formula	symmetry	system	method	remark	result	observed
V<sub>2</sub>NbTaO<sub>10</sub>	#6	-	r2SCAN+D3(BJ)-ATM	doubtful: it includes the strain energy of another functional's geometry	enthalpy of formation -2.70 eV per atom	-
Ga<sub>3</sub>InSe<sub>2</sub>S<sub>2</sub>	#156	-	PBE+D4	-	volume 23.9 Å^3/atom	-
Li<sub>2</sub>GeWO<sub>6</sub>	#83	-	PBEsol	-	elastic stiffness constant C<sub>33</sub> 473.7 GPa; elastic stiffness constant C<sub>44</sub> 93.70 GPa	-
VWO<sub>4</sub>	#113	-	HSEsol	-	magnetization M 0.17 μB/atom	-
Co<sub>7</sub>Hf<sub>4</sub>Ge<sub>6</sub>	#229	biaxially strained by +2.4% in the (110) plane	PET-OMat-S (machine-learned potential)	-	volume 14.7 Å^3/atom	-
Mo<sub>2</sub>Hf<sub>2</sub>CN<sub>3</sub>	#187	-1.5% [11-20] uniaxial strain	PBEsol	-	volume 10.8 Å^3/atom	-
fluorite-type HgF<sub>2</sub>	-	at p = 10 GPa	SevenNet-l3i5+D3(BJ) (machine-learned potential)	-	volume 13.4 Å^3/atom	HgF2 (Fm-3m) at ambient pressure: volume 14.17 Å³/atom (diffraction)
La<sub>4</sub>O<sub>3</sub>S<sub>3</sub>	#10	-	PBEsol	-	shortest S–neighbor distance in the first coordination shell 2.697 Å; distance from S to its farthest first-shell neighbor 2.964 Å	-
SiC	#187	-	LDA	-	calculated E<sub>gap</sub> 1.43 eV	SiC (phase not stated): band gap 3.0 eV (indirect, at low temperature)
Ni<sub>3</sub>Pd<sub>3</sub>GeSi<sub>2</sub>	#174	-	PET-OMat-S (machine-learned potential)	without LO-TO splitting	highest optical phonon frequency at Γ 376 1/cm	-
WMoO<sub>6</sub>	#99	-3.6% strain along the [110] axis, no transverse cell relaxation	GW (G0W0@PBE)	doubtful: the cells may differ in a second way, such as a distortion that only some of them made, so their differences needn't come from the stated change	calculated E<sub>gap</sub> 1.09 eV	-
δ-WN	-	biaxially strained by +1% in the (0001) plane	PBEsol	-	calculated E<sub>gap</sub> 0.00 eV	-
hcp Li	P63/mmc	+2% uniaxial strain along [11-20], other dimensions held	PBE	doubtful	lowest ω<sub>opt</sub>(Γ) (< 0 if imaginary) 113.6 1/cm	-
Fe<sub>4</sub>AsP	#11	nonmagnetic calculation	PBE	-	DOS near E<sub>F</sub> (about ±0.4 eV) 1.543 states/eV per atom; E − E<sub>FM</sub> (reference started ferromagnetic) 126.9 meV per Fe atom	-
PbGeSi<sub>4</sub>N<sub>8</sub>	#6	-	PBEsol	-	density ρ 5.060 g cm⁻³; average nearest-neighbor distance ⟨d<sub>NN</sub>⟩ 1.771 Å; a 7.796 Å; cell length b 3.025 Å; c 7.993 Å; lattice parameter β (conventional cell) 118.6 deg	-
Ge5SiP6	Cm	-1.2% uniaxial strain along [100]	PET-OMAD-S+D3(BJ) (machine-learned potential)	-	volume 18.2 Å^3/atom	-